D022 VAl3 by PET-OMat-S (machine-learned potential) (remark: without LO-TO splitting) -> highest zone-center phonon 384 cm-1
MgZn4O5 [No. 166] by DFT (PBEsol) (remark: without LO-TO splitting) -> highest zone-center phonon 586 cm-1
GaAl4PSb4 [No. 160] by MACE-MPA-0 (machine-learned potential) (remark: without LO-TO splitting) -> highest zone-center phonon 384 cm-1
HfZrMo4 [No. 216], on the lattice of HfZrCo4 by MACE-MPA-0 (machine-learned potential) (remark: without LO-TO splitting) -> highest zone-center phonon 498 cm-1
anti-NiAs-type RhB by r2SCAN meta-GGA (remark: without LO-TO splitting) -> highest zone-center phonon 566 cm-1
Ca3Mg [Pm-3m] by HISS (remark: without LO-TO splitting) -> highest zone-center phonon 187 cm-1
Cu2HfP2 [No. 164] by r2SCAN meta-GGA (remark: without LO-TO splitting) -> highest zone-center phonon 359 cm-1
LuSbO4 [No. 88] by HSE06 hybrid DFT (remark: without LO-TO splitting) -> highest zone-center phonon 753 cm-1
Zn7S4Te3 [R3m] by PET-OMat-S (machine-learned potential) (remark: without LO-TO splitting) -> highest zone-center phonon 314 cm-1
Nb6Cr [No. 12], +1% uniaxial strain along [100], other dimensions held by SevenNet-l3i5 (machine-learned potential) (remark: without LO-TO splitting) -> highest zone-center phonon 225 cm-1
Cd2Zn4S3Se3 [No. 156], +0.5% biaxial strain in the (10-10) plane by PET-OMAD-S (machine-learned potential) (remark: without LO-TO splitting) -> highest zone-center phonon 318 cm-1
MgCdHg3Se5 [No. 160] by r2SCAN meta-GGA (remark: without LO-TO splitting) -> highest zone-center phonon 288 cm-1
Ti2NbV2Fe [No. 12], -1.5% biaxial strain in the (100) plane by HSE06 hybrid DFT (remark: without LO-TO splitting) -> highest zone-center phonon 401 cm-1
In2PSb [C2/m] by DFT-LDA (remark: without LO-TO splitting) -> highest zone-center phonon 188 cm-1
Fe3Mo3Pt2 [R32] by r2SCAN meta-GGA (remark: doubtful: it relaxed to a cell whose proportions differ from the given one's by over 8%; without LO-TO splitting) -> highest zone-center phonon 278 cm-1
ZrNbV4 [No. 216] by HSE06 hybrid DFT (remark: without LO-TO splitting) -> highest zone-center phonon 246 cm-1
Ti6SeO5 [P-62m], -1% biaxial strain in the (10-10) plane by GFN1-xTB (tight binding) (remark: without LO-TO splitting) -> highest zone-center phonon 363 cm-1
ZrRhPdAu [No. 47], +0.8% uniaxial strain along [010] by PET-MAD-S 1.6 (machine-learned potential) (remark: without LO-TO splitting) -> highest zone-center phonon 188 cm-1
Ni2CuSn [I4/mmm], -1% biaxial strain in the (001) plane by r2SCAN meta-GGA (remark: without LO-TO splitting) -> highest zone-center phonon 245 cm-1
PdP2O6 [No. 53], +1.5% uniaxial strain along [100] by HSE06 hybrid DFT (remark: without LO-TO splitting) -> highest zone-center phonon 1224 cm-1
BaRaCaWO6 [No. 216] by PET-MAD-S 1.6 (machine-learned potential) (remark: without LO-TO splitting) -> highest zone-center phonon 787 cm-1
spinel ZnGa2O4, +3% uniaxial strain along [110], other dimensions held by SevenNet-0+D3(BJ) (machine-learned potential) (remark: without LO-TO splitting) -> highest zone-center phonon 645 cm-1 [measured: unstrained ZnGa2O4 (Fd-3m): highest zone-centre phonon 706 cm⁻¹ (powder, Raman)]
Cd2Mg3S2Te3 [No. 160] by HSE06 hybrid DFT (remark: without LO-TO splitting) -> highest zone-center phonon 312 cm-1
In3PAsSb [P3m1] by PET-OMAD-S (machine-learned potential) (remark: without LO-TO splitting) -> highest zone-center phonon 301 cm-1